Simulation summary

Task: estimate the PBE+D3(BJ) result for B₂PSb in R3m, #160.
Answer: hole mass (harmonic mean over directions) 0.260 m_e

Task: estimate the DFT-PBEsol result for Cr3Ge in Pm-3n.
Answer: Poisson's ratio (Hill average) 0.260, longitudinal speed of sound in a polycrystal 7.410 km/s, transverse speed of sound in a polycrystal 4.221 km/s and elastic Debye temperature 617.0 K

Q: What does DFT-r2SCAN give for zinc blende BAs?
A: The volume is 14 Å³/atom.
In the lab, it shows a volume of 13.63 Å³/atom (diffraction).

Q: What does LDA+SOC give for Ta3HfC4 in P4/mmm?
A: The density of states within about 0.2 eV of the Fermi level is 0.314 states/eV per atom.

Task: estimate the DFT-PBE result for Mo.
Answer: density of states within about 0.2 eV of the Fermi level 0.634 states/eV per atom, mean Fermi velocity 7.815 10⁵ m/s, Drude plasma energy (mean over directions) 8.537 eV and resistivity times mean free path, ρλ (mean over directions) 6.093 10⁻¹⁶ Ω m²
In the lab, it shows a plasma energy of 5.78 eV (from infrared Drude fit, optical). In the lab, Mo (Im-3m) shows a product of resistivity and mean free path of 6.2 10⁻¹⁶ Ω m² (film, 295 K, by Fuchs' model, Fuchs-Sondheimer fit of resistivity against thickness).

Q: What does DFT-PBE give for CuAu-ordered AlGaN₂ in P-4m2, #115?
A: The lowest optical phonon at the zone centre (negative if imaginary) is 243.7 cm⁻¹.

Task: estimate the GFN1-xTB (tight binding) result for GaAs ([110] axis strained uniaxially by +2.4%) (remark: without LO-TO splitting).
Answer: top optical phonon 214 cm-1
In experiments on unstrained GaAs (F-43m), the highest zone-centre phonon is 269.1 cm⁻¹ (polycrystal, 295 K, micro-Raman).

Q: What does DFT-r2SCAN give for tetragonal TiH₂?
A: The energy of formation is -0.5 eV/atom.
Experiment gives it a formation enthalpy of -0.4985 eV/atom (298.15 K).